formula & space group & functional & remark & formation energy per atom [eV per atom] & lab value \\
\hline
Zr₅Al₂C₃ & R-3m & vdW-DF-cx & doubtful: it includes the strain energy of another functional's geometry & -0.8 & - \\
ordered Sr₀.₅Ba₀.₅HfO₃ & P4/mmm & SevenNet-l3i5 (machine-learned potential) & - & -3.4 & - \\
Li₂Pd & P6/mmm & PBEsol & - & -0.3 & - \\
CoNiCu & I4mm & PET-OMat-S (machine-learned potential) & - & 0.1 & - \\
ordered CaZr₀.₅Ti₀.₅O₃ & I4/m & LDA & doubtful: it includes the strain energy of another functional's geometry & -3.5 & - \\
Nb₃CN₂ & P-3m1 & PBEsol & - & -1.0 & - \\
TaVO₅ & I4mm & PBE & - & -2.4 & - \\
Ca₄Fe₃B₂C₃ & C2/m & PBE & - & 0.1 & - \\
CdMnTe₂ & Pmmm & PET-OMat-S (machine-learned potential) & - & -0.1 & - \\
CdSnO₃ (cadmium metastannate) & C2/m & PBEsol & - & -1.4 & - \\
CsNa₂ & P6₃/mmc & PW91 & - & -0.1 & - \\
TiNbCSi & R3m & LAK & doubtful: it includes the strain energy of another functional's geometry & -0.5 & - \\
In7GaAsSb7 & Cm & PBEsol & - & -0.1 & - \\
LiBF₄ (lithium tetrafluoroborate) & Cmcm & PBE & doubtful: it includes the strain energy of another functional's geometry & -2.9 & LiBF4 (P3121): formation enthalpy -1839 kJ/mol (298 K, reaction calorimetry) \\
Al₆N₅Sb & P3m1 & LDA & doubtful: it includes the strain energy of another functional's geometry & -1.4 & - \\
As₂O₂Te & R3m & PBEsol & doubtful: it includes the strain energy of another functional's geometry & -0.4 & - \\
YCo₄Al₈ & I4/mmm & PET-OMat-S (machine-learned potential) & - & -0.5 & - \\
Cs₂TlGaCl₆ & Fm-3m & AM05 & doubtful: it includes the strain energy of another functional's geometry & -1.4 & - \\
ordered W₀.₅Mo₀.₅S₁.₇₅Se₀.₂₅ & Pm & PET-OMAD-S+D3(BJ) (machine-learned potential) & - & -1.0 & - \\
Pb₂ZrSnO₆ & P4/mmm & revPBE & - & -1.8 & - \\
RuMnAl₂ & P4/mmm & SevenNet-0 (machine-learned potential) & - & -0.5 & - \\
TaWSe₄ & P-6m2 & optB88-vdW & - & -0.7 & - \\
PbHgS₂ & P3m1 & rSCAN & - & -0.3 & - \\
ScSb₃Se₄Te₂ & R3m & PBE+D3(BJ) & - & -0.6 & - \\
normal spinel magnesium aluminate & - & r2SCAN & doubtful: it includes the strain energy of another functional's geometry & -3.3 & formation enthalpy -2299 kJ/mol (298 K, NIST-JANAF thermochemical tables) \\
PbSnS₂ & R3m & r2SCAN & doubtful: it includes the strain energy of another functional's geometry & -0.4 & - \\
Cu5Cl4Br & I4/mmm & r2SCAN & - & -0.4 & - \\
HfTi₂Si₃ & Cmmm & PBEsol & - & -0.6 & - \\
ordered Mg₀.₅Zn₀.₅O & P3m1 & optB86b-vdW & doubtful: it includes the strain energy of another functional's geometry & -2.2 & - \\
SnC₂O₆ & C222 & PBEsol & - & -0.9 & - \\
TiLi₂Al & Fm-3m & PBE & - & 0.1 & - \\
KBaI₃ & P4/mbm & PBE & - & -1.7 & - \\